First-principles data

1. orthorhombic YbFO: r2SCAN+U formation energy per atom -2.63 eV per atom
2. rhombohedral tetraboron carbide: BLYP a-axis length 5.676 Å, lattice parameter c 12.169 Å [experiment: a = 5.6, c = 12.12 Å (rhombohedral boron carbide, hexagonal axes, X-ray diffraction)]
3. chromium sesquioxide [R-3c, #167], geometry optimized at the r²SCAN+U level: r2SCAN0 computed energy band gap 6.08 eV [experiment: band gap 3.5 eV (eskolaite)]
4. Ga4SnS7 [Pc, #7]: rev-vdW-DF2 atomic volume 23.2 Å3/atom [experiment: volume 22.91 Å³/atom (293 K, diffraction)]
5. B2 HfRu [Pm-3m, #221]: HSEsol magnetic moment 0.00 μ_B/atom
6. TlPbI3 [Cmcm]: r2SCANh computed E_g^dir 3.02 eV [experiment: band gap 2.3 eV]
7. LiGdF4 [I41/a]: HSE (remark: of the electrons alone, at long wavelengths) n 1.49, double refraction 0.0338
8. Ni3Si [Pm-3m]: LDA bulk modulus B_0 260 GPa
9. sulvanite Cu3NbSe4 [P-43m]: optB86b-vdW computed E_g^dir 1.76 eV [experiment: smallest direct gap 2.45 eV (powder, optical absorption)]
10. rock salt strontium monotelluride: revTPSS bulk modulus B_0 33 GPa [experiment: bulk modulus 40 GPa]
11. MgCu2-type ScNi2: vdW-DF2 a-axis length 7.052 Å [experiment: a = 6.926 Å (C15 Cu2Mg type)]
12. kieserite-type FeSO4·H2O: PBE+U a-axis length 6.952 Å, unit-cell parameter b 7.923 Å, lattice parameter c 7.804 Å, β angle 115.18 deg [experiment: a = 7.086, b = 7.55 Å (295 K, synchrotron powder X-ray diffraction, on the paper's own axes)]
13. dodecacalcium hepta-aluminate [I-4, #82]: GGA-PBE (remark: the highest of several in any direction) LO phonon frequency at Γ 893 cm-1
14. TaMn2 [P63/mmc, #194]: r2SCAN+D3 formation energy per atom -0.11 eV per atom [experiment: formation enthalpy -43 kJ/mol (give or take 0.026, by direct synthesis calorimetry)]
15. RbBa2P5O15 [Pc]: rev-vdW-DF2 atomic volume 15.1 Å3/atom [experiment: volume 14.94 Å³/atom (173 K, diffraction)]
16. BaMn2P2 [I4/mmm]: r2SCAN0 computed energy band gap 2.00 eV